Calculated properties

We ran MACE-MPA-0+D3(BJ) (machine-learned potential) on a freestanding sheet of Hf$_3$TiS$_8$ and found that its lowest optical phonon frequency at Γ (imaginary shown as negative) is 33.86 cm-1.
We ran PBE on ScGa2AlN4 (Pm) and found that its m$_e$* is 0.26 mₑ.
When wurtzite InN (P63mc) (+0.75% biaxial strain in the (0001) plane) is calculated with PBE, the energy relative to the unstrained structure is 1.323 meV atom⁻¹ and the average in-plane normal stress (+ tensile, − compressive) is 1.755 GPa.
When Ti2TaNbW4 (P2/m) (+1.5% uniaxial strain along [100]) is calculated with PBEsol, the density of states within about 0.2 eV of the Fermi energy is 1.126 states/eV per atom, the energy relative to the unstrained structure is 2.025 meV atom⁻¹ and the uniaxial tensile stress (negative in compression) is 2.920 GPa.
We ran LAK on InGaSe$_2$ (R3m) (under an applied pressure of 4 GPa) and found that its calculated energy band gap is 1.22 eV.
We ran PBEsol on In$_3$ScN$_4$ (P3m1) and found that its hole effective mass (harmonic mean over directions) is 0.308 mₑ.
We ran PET-MAD-S 1.6 (machine-learned potential) on In2PAs (P-4m2) and found that its ΔE (vs. Pca21 phase) is -132.0 meV atom⁻¹.
We ran PET-OMat-S (machine-learned potential) on HgGaAl$_4$Se$_8$ (F$\bar{4}$3m) and found that its G$_H$ is 21.54 GPa, its Young's modulus (Voigt–Reuss–Hill average) is 57.33 GPa, its elastic stiffness coefficient c$_{11}$ is 72.20 GPa, its elastic stiffness coefficient c$_{12}$ is 48.71 GPa, its elastic stiffness coefficient c$_{44}$ is 32.30 GPa and its Poisson's ratio (Hill) is 0.331.
When LaBiGa$_2$O$_6$ (P4/mmm) (under an applied pressure of 9 GPa) is calculated with mBJ, the calculated energy band gap is 3.55 eV.
We ran PBEsol on Ba$_2$YGaS$_5$ (Cmc2$_1$) (-1.5% biaxial (010) strain at constant perpendicular cell length) and found that its calculated smallest direct gap is 1.642 eV.
When strontium metaantimonate (P$\bar{3}$1m) (lattice fixed to that of CaSb$_2$O$_6$) is calculated with PBEsol, the mean nearest-neighbour distance is 2.039 Å and the average distance from the Sr site to its 6 nearest neighbors is 2.439 Å.
We ran MACE-MPA-0 (machine-learned potential) on Hg$_6$S$_3$Se$_2$Te (P3m1) and found that its formation energy from the elements is -0.15 eV per atom.
We ran r²SCAN on wurtzite indium(III) antimonide and found that its G$_H$ is 22.08 GPa, its Young's modulus (Voigt–Reuss–Hill average) is 56.63 GPa, its elastic stiffness coefficient c$_{11}$ is 75.15 GPa, its elastic stiffness coefficient c$_{12}$ is 30.79 GPa, its elastic stiffness coefficient c$_{13}$ is 22.43 GPa and its elastic stiffness coefficient c$_{33}$ is 89.36 GPa. Experiment gives InSb (F-43m) a shear modulus of 22.1 GPa (isotropic average of measured elastic constants). Experiment gives InSb (zincblende, F-43m) a Young's modulus of 61.9 GPa (isotropic polycrystal average).
When SnGeSi6O16 (C2) (-2% biaxial strain in the (010) plane) is calculated with rigid-ion Morse (force field), the cell volume per atom is 14.2 Å^3/atom.
We ran r²SCAN on LaScAl2O6 (I-42m) (at 1.5 GPa) and found that its hole effective mass (harmonic mean over directions) is 1.060 mₑ.
When strontium aluminum tantalate (P4/mmm) is calculated with PBE (remark: doubtful), the hole effective mass (harmonic mean over directions) is 1.264 mₑ.
When Y$_4$GaN$_5$ (R$\bar{3}$m) is calculated with PBEsol, the cell volume per atom is 13.3 Å^3/atom.
When CdZnS2 (P3m1) is calculated with PET-OMat-S+D3(BJ) (machine-learned potential), the G$_H$ is 21.56 GPa, the Young's modulus (Voigt–Reuss–Hill average) is 58.23 GPa, the elastic stiffness coefficient c$_{11}$ is 90.39 GPa, the elastic stiffness coefficient c$_{12}$ is 49.75 GPa, the elastic stiffness coefficient c$_{13}$ is 46.48 GPa and the elastic stiffness coefficient c$_{33}$ is 122.6 GPa.
We ran SevenNet-0 (machine-learned potential) on In$_2$GeSiO$_7$ (Cm) ((001) biaxial strain, ε = +2%) and found that its cell volume per atom is 13.2 Å^3/atom.
We ran PET-MAD-S 1.6 (machine-learned potential) on W$_2$MoSi$_6$ (C222) ((100) biaxial strain, ε = +1.6%) and found that its cell volume per atom is 13.6 Å^3/atom.
We ran HSE06@PBE on Si$_2$CO$_6$ (C2) (under an applied pressure of 2.5 GPa) and found that its calculated energy band gap is 8.38 eV.
When GaBNP (P3m1) is calculated with MACE-MPA-0 (machine-learned potential), the elastic stiffness coefficient c$_{44}$ is 44.96 GPa, the Poisson's ratio (Hill) is 0.258, the empirically estimated Vickers hardness is 9.024 GPa, the longitudinal sound velocity v$_l$ (polycrystalline) is 6.540 km s⁻¹, the polycrystalline transverse sound velocity is 3.736 km s⁻¹ and the Debye characteristic temperature from elastic data is 537.3 K.
When Ge$_2$Bi$_2$Te$_5$ (R3m) is calculated with rev-vdW-DF2, the cell volume per atom is 31.8 Å^3/atom.
We ran PBEsol on GdScTe$_2$ (R$\bar{3}$m) (+0.8% axial strain in the [1$\bar{1}$00] direction) and found that its net spin moment is 1.69 Bohr magnetons per atom.